When Sm2Lu2BiSb (I4mm) is calculated with PBEsol, the energy to promote an f electron to empty band states (Hubbard-I limit) is 5.7 eV. When AlGeTe (P-3m1) is calculated with HSE06, the calculated smallest direct band-gap energy E_g,dir is 1.25 eV. We ran r2SCAN+rVV10 on K6Mo4O21U2 (P-1) and found that its E_f is -2.54 eV/atom. We ran HSE06 on BiHgIO2 (P21/m) and found that its total magnetic moment per atom is 0.00 μB/atom. When AlPO4 (C2) is calculated with PBEsol, the volume is 17.5 A^3/atom. Measurements on AlPO4 (P3121) find a volume of 12.89 Å³/atom (diffraction). When tetragonal molybdenum digermanide is calculated with r2SCAN, the volume is 15.0 A^3/atom. As measured, MoGe2 (Pnma) has a volume of 15.65 Å³/atom (diffraction). When CsHg2Li3S4 (I-4m2) is calculated with PBE-1/2, the energy gap from PBE-based GGA-1/2 is 2.74 eV. We ran r2SCANh on KSrSb (Pnma) and found that its calculated E_g is 2.32 eV. We ran r2SCAN on BaF4Pb (P4/mmm) and found that its calculated E_g is 4.44 eV. We ran PBE on CsTe6U2 (Immm) and found that its volume is 37.1 A^3/atom. When Ac4STe5 (P21/m) is calculated with HSE06, the calculated E_g is 0.87 eV. When F6HgPb2 (P-62m) is calculated with r2SCAN+rVV10, the ρ is 9.48 g/cm³, the energy relative to competing phases is 4 meV atom⁻¹ and the crystal binding energy relative to isolated atoms is 3.64 eV/atom. We ran r2SCAN+rVV10 on Li3MnAgBi2 (I212121) and found that its ρ is 6.76 g/cm³, its energy relative to competing phases is 66 meV atom⁻¹ and its crystal binding energy relative to isolated atoms is 2.69 eV/atom. We ran r2SCAN on AgCsO4P (Cmme) and found that its ρ is 4.55 g/cm³, its energy relative to competing phases is 13 meV atom⁻¹ and its crystal binding energy relative to isolated atoms is 4.41 eV/atom. We ran r2SCAN on B5CSc3 (Amm2) and found that its ρ is 3.84 g/cm³, its crystal binding energy relative to isolated atoms is 6.47 eV/atom and its D(E_F) is 0.247 per eV per atom. We ran evGW0 from r2SCAN on brownmillerite C2A and found that its lowest direct quasiparticle bandgap at the evGW₀ level is 6.70 eV. We ran r2SCAN on VRh3Ge2 (Pmn21) and found that its bulk modulus B is 181 GPa. We ran PBE on AlAu (P213) and found that its E_f is -0.33 eV/atom. Experimentally, AlAu (phase not stated) has a formation enthalpy of -18.5 kcal/mol (298 K). When Ca2NCl (R-3m) is calculated with r2SCAN, the volume is 18.9 A^3/atom. When MoO4W (P-1) is calculated with HSE06, the electronic band gap at the HSE06 level is 0.00 eV. We ran r2SCAN on ClCs3O (R-3) and found that its total magnetic moment per atom is 0.00 μB/atom. We ran r2SCAN on CrKSe2 (R-3m) and found that its maximum spin polarization of the current over all directions is 0.0 %, its maximum altermagnetic splitting ΔE_max is 0.00 eV and its mean altermagnetic band splitting is 0.000 eV. When Yb2O2Se (P-3m1) is calculated with the Hubbard-I limit (on PBEsol, with multiplets scaled to measurement), the energy to transfer an electron from the filled bands into the 4f shell is 3.3 eV and the valency of the lanthanide ion within Hubbard-I is 3. We ran PBE on LaAsOS2 (P21/c) and found that its calculated smallest direct band-gap energy E_g,dir is 1.89 eV. When NRe3 (P-6m2) is calculated with r2SCAN, the bulk modulus B is 417 GPa. In experiments on NRe3 (P-6m2), the bulk modulus is 395 GPa (hexagonal, powder, experimental bulk modulus from cited work). We ran r2SCAN on Au3In3Sr (Pmmn) and found that its volume is 23.5 A^3/atom. We ran r2SCAN+U on Ni3O6Sr (R-3c) and found that its maximum local moment m_max is 1.67 Bohr magnetons, its magnetization is 0.00 T and its energy advantage of parallel spin alignment over the best alternative arrangement is -4 meV per magnetic atom. When LiPt2Al (Fm-3m) is calculated with PBE, the ρ is 12.94 g/cm³, the energy relative to competing phases is -111 meV atom⁻¹, the crystal binding energy relative to isolated atoms is 4.97 eV/atom and the D(E_F) is 0.52 per eV per atom. We ran r2SCAN on HoScO3 (Cm) and found that its E_f is -3.86 eV/atom. When InMg2 (P-62m) is calculated with r2SCAN, the ρ is 4.00 g/cm³, the energy relative to competing phases is -7 meV atom⁻¹, the crystal binding energy relative to isolated atoms is 2.07 eV/atom and the D(E_F) is 0.32 per eV per atom. We ran PBE on FeSnF7 (Cmc21) and found that its total magnetic moment per atom is 0.00 μB/atom. When L21 Co2HfSi is calculated with r2SCAN+rVV10, the total magnetic moment per atom is 0.50 μB/atom.